With DFT-r2SCAN, we obtain for In2SeS (space group Pmn21) a hole effective mass (harmonic mean over directions) of 0.574 m_e.
With SevenNet-0 (machine-learned potential), we obtain for the strontium ruthenium tin oxide Sr2RuSnO6 (space group I4/m) (+1.6% uniaxial deformation along [001]) an E(ε) − E(0) of 1.711 meV atom⁻¹ and a uniaxial normal stress (compression negative) of 2.537 GPa.
Measurements on unstrained HoB2 (P6/mmm) find a volume of 11.85 Å³/atom (diffraction). Calculations on HoB2 (space group P6/mmm) (+2% biaxial strain in the (0001) plane) with DFT-PBE yield an average volume per atom of 12.2 A^3/atom.
Calculations on the scandium indium aluminum sulfide ScInAl2S6 (space group R3) with DFT-PBEsol yield a calculated density of 3.528 g/cm^3, an average distance from each atom to its closest neighbor of 2.436 angstrom, an a-axis lattice constant of 6.269 angstrom, a unit-cell parameter c of 16.84 angstrom and an average distance from the S site to its first coordination shell of 2.459 angstrom.
With DFT-PBEsol, we obtain for Li2CdGeO4 (space group C2/m) (remark: without LO-TO splitting) a highest optical phonon frequency at Γ of 587 cm⁻¹.
Calculations on Al2Ti4CN (space group P-3m1) (-1.5% biaxial (0001) strain at constant perpendicular cell length) with DFT-PBEsol yield an electronic density of states near the Fermi level (within about 0.2 eV) of 0.425 states/eV per atom, an E(ε) − E(0) of 7.186 meV atom⁻¹ and an avg. in-plane stress (+ = tension) of -6.003 GPa.
Calculations on the lithium copper sulfide LiCuS2 (space group Pnnm) ((010)-plane biaxial strain: -4.5%) with PET-OMAD-S+D3(BJ) (machine-learned potential) yield an E(ε) − E(0) of 23.13 meV atom⁻¹ and an avg. in-plane stress (+ = tension) of -5.922 GPa.
With DFT-PBE, we obtain for LiTiAg2 (space group Fm-3m) (remark: doubtful: it includes the strain energy of another functional's geometry) a heat of formation of 0.04 eV atom⁻¹.
With DFT-r2SCAN, we obtain for the scandium aluminum nitride ScAlN2 (space group R-3m) ((10-10)-plane biaxial strain: +3.6%) a calculated energy gap of 0.89 eV.
With MACE-MPA-0 (machine-learned potential), we obtain for Au2O2Se (space group I4/mmm) a heat of formation of 0.34 eV atom⁻¹.
With DFT-PBE, we obtain for Al3Ga3As2Sb4 (space group Cm) ((100)-plane biaxial strain: -1.6%) (remark: doubtful: the gap is so narrow that the bands may be inverted) a hole effective mass (harmonic mean over directions) of 0.148 m_e.
As measured, LaAs (Fm-3m) has a bulk modulus of 92 GPa. With DFT-PBEsol, we obtain for rock-salt lanthanum arsenide a bulk modulus of 72 GPa.
With PET-OMat-S (machine-learned potential), we obtain for TiSi4C5 (space group P3m1) (remark: without LO-TO splitting) a highest optical phonon frequency at Γ of 871 cm⁻¹.
Calculations on the sodium silver sulfide NaAgS (space group Pnma) with LAK yield a calculated Eg^dir of 0.577 eV.
Calculations on HgCoVO4 (space group Cmcm) with PBE+U yield a largest local magnetic moment (spin contribution) of 2.740 μB.
With DFT-PBE, we obtain for CdHgZn2S4 (space group P3m1) an effective mass of electrons of 0.11 m_e.
Calculations on the tin platinum sulfide SnPtS4 (space group P-3m1) ((0001)-plane biaxial strain: +2%) with PBE+D3(BJ) yield an average volume per atom of 20.3 A^3/atom.
Experimentally, Mo (Im-3m) has a volume of 15.59 Å³/atom (diffraction). With DFT-PBE, we obtain for molybdenum (space group Fm-3m) an average volume per atom of 16.0 A^3/atom.
Calculations on zinc-blende InAs (space group F-43m) (-2% uniaxial strain along [001]) with PET-OMAD-S (machine-learned potential) yield an E(ε) − E(0) of 1.571 meV atom⁻¹ and a uniaxial normal stress (compression negative) of -0.858 GPa.
With DFT-PBE, we obtain for the Ta-Hg compound TaHg3 (space group Pm-3m) a calculated density of 15.96 g/cm^3, an average distance from each atom to its closest neighbor of 3.065 angstrom, an a-axis lattice constant of 4.335 angstrom and a mean distance between the mercury site and the 12 closest atoms of 3.065 angstrom.
Calculations on Cs2TlNiF6 (space group Fm-3m) with DFT-PBE yield an electronic density of states near the Fermi level (within about 0.2 eV) of 0.280 states/eV per atom, an electron spin polarization in an energy window around EF of 99.40 % and a largest local magnetic moment (spin contribution) of 0.956 μB.
With SCAN, we obtain for the La-Mg-Tl compound La2MgTl (space group Fm-3m) an average volume per atom of 30.8 A^3/atom.
Calculations on Hg2Na4SbAs (space group Amm2) with PET-MAD-S 1.6 (machine-learned potential) yield an average volume per atom of 25.8 A^3/atom.
Calculations on the silver iron oxide Ag5FeO4 (space group Aea2) with DFT-r2SCAN yield a magnetization M of 0.00 μB per atom.
Calculations on In2PAs (space group F-43m) with GFN1-xTB (tight binding) yield a Voigt–Reuss–Hill shear modulus of 17.98 GPa, a VRH-averaged elastic modulus E of 49.03 GPa, a highest phonon frequency at q = 0 for the cell used in the calculation of 325.9 cm⁻¹, an energy relative to the ordered R3m structure of 0.052 meV atom⁻¹, a VRH Poisson's ratio of 0.363 and an estimated Vickers hardness (empirical correlation) of 2.716 GPa.
Calculations on Ni3PtGeSi3 (space group Pm) ([010], [100] shear strain component = +3%) with DFT (LDA) yield an electronic density of states near the Fermi level (within about 0.2 eV) of 0.297 states/eV per atom, an E(ε) − E(0) of 4.153 meV atom⁻¹ and a stress in shear of 3.485 GPa.
With DFT-r2SCAN, we obtain for Ge2Bi2SeTe4 (space group Cm) a mean distance between the bismuth site and the 6 closest atoms of 3.106 angstrom.
With RPBE+D3, we obtain for antifluorite Be2Si ((001)-plane biaxial strain: -0.5%) an electronic density of states near the Fermi level (within about 0.2 eV) of 0.137 states/eV per atom, an E(ε) − E(0) of 0.213 meV atom⁻¹ and an avg. in-plane stress (+ = tension) of -0.594 GPa.
With DFT-r2SCAN, we obtain for SiSn (space group P63/mmc) a bulk modulus of 68 GPa.
Calculations on GeHf3O8 (space group Pmmm) with DFT-PBEsol yield an average volume per atom of 11.7 A^3/atom.
Calculations on the tin silicide SnSi5 (space group P-3m1) (cell parameters taken from GeSi5) with DFT-PBE yield a calculated energy gap of 0.00 eV.
Calculations on SiGe7 (space group Cm) (-1% biaxial strain in the (010) plane) with PET-OMAD-S (machine-learned potential) yield an average volume per atom of 22.1 A^3/atom.